First-principles data

Formula & Space group & Functional & Volume [A^3/atom] & measured \\
\hline
Sc$_6$Ru$_5$Sn & Immm & r2SCAN & 17 & - \\
AcAgOS & P4/nmm & r2SCAN & 20 & - \\
VMoRh$_2$ & Cmmm & r2SCAN & 14 & - \\
K$_2$Cr$_4$O$_{13}$ (potassium tetrachromate) & Pc & r2SCAN & 16 & volume 15.71 Å³/atom (173 K, diffraction) \\
UO(P2O7) & C2/m & r²SCAN+rVV10 & 14 & - \\
Rh2VGe & Pmmn & r2SCAN & 14 & - \\
C$_{18}$H$_{22}$CuN$_4$O$_8$S$_2$ & P$\bar{1}$ & r²SCAN+rVV10 & 9 & - \\
Y$_4$InGe$_3$ & Pmm2 & r2SCAN & 24 & - \\